lithium tetrahydrogallate (LiGaH4) (Cmcm) by GGA-PBEsol → density 2.11 g/cm^3
indium orthophosphate (InPO4) (I41/amd) by HSE06 hybrid DFT → average volume per atom 11.0 Å3/atom; vs measured: InPO4 (Cmcm): volume = 11.75 Å³/atom (diffraction)
V2AlC MAX phase (P63/mmc) by phonons alone in r2SCAN, at 300 K → r2SCAN electron mean free path at room temperature 7.0 nm
Mg6N2PSb (I4/mmm) by r2SCAN meta-GGA → high-frequency relative permittivity 9.00, lowest optical phonon frequency ω_opt(Γ) 76 cm⁻¹, wavenumber of the highest vibrational mode at the Brillouin zone center with TO–LO splitting 585 cm⁻¹, average frequency of the IR-active modes 140 cm⁻¹
Ge2MgO8Sr3 (P21/c) by r2SCAN meta-GGA → DOS effective mass of electrons mde 0.43 m₀, electron effective mass in the lightest direction 0.43 m₀, heaviest principal electron mass 0.46 m₀, splitting between the lowest and next conduction bands at the conduction band minimum 1.57 eV, density of states effective mass of holes mdh 12.17 m₀, effective hole mass mh* along the direction of smallest mass 3.95 m₀
As2Cl6O3Zn3 (I-43m) by r2SCAN+rVV10 → total magnetic moment per atom 0.00 Bohr magnetons per atom
Ba2Ga2H9F (R3) by at 0 K, r2SCAN → maximum clamped Pockels coefficient r^S 13.77 pm/V, clamped (n³r)_max 95.2 pm/V, max. n³r^S/ε (ε parallel to the field) 4.39 pm/V
B2HfK2O6 (P21/m) by HSE06 hybrid DFT → calculated lowest direct bandgap 5.97 eV, calculated Eg^SOC 5.97 eV
H3InLa2Si (Amm2) by r2SCAN meta-GGA → E_form -0.67 eV atom⁻¹
CaGaN (P4/nmm) by optB86b-vdW → density 4.33 g/cm^3, energy above the convex hull of competing phases -41 meV/atom, N(EF) 0.15 per eV per atom; vs measured: CaGaN (phase not stated): density = 4.29 g/cm³ (tetragonal)
K2NiF4-type dipotassium tetrafluorozincate by HSE06 hybrid DFT → calculated band-gap energy 6.78 eV
C2CsO6Sc (R-3m) by r2SCAN meta-GGA → E_form -2.27 eV atom⁻¹
CaCu3MgZn (P-6m2) by r2SCAN meta-GGA → density 5.30 g/cm^3, energy above the convex hull of competing phases 68 meV/atom, cohesive energy (E_coh) 2.93 eV atom⁻¹, N(EF) 0.37 per eV per atom
AgAl4 (P-3m1) by GGA-PBEsol → E_form -0.02 eV atom⁻¹
H2KP (P21/m) by r2SCAN+rVV10 → average volume per atom 19.6 Å3/atom
NbNi5Ga4 (P63/mmc), compare: mixture by GGA-PBE → volume per atom (PBE) 12.98 Å3/atom, PBE formation energy -0.362 eV atom⁻¹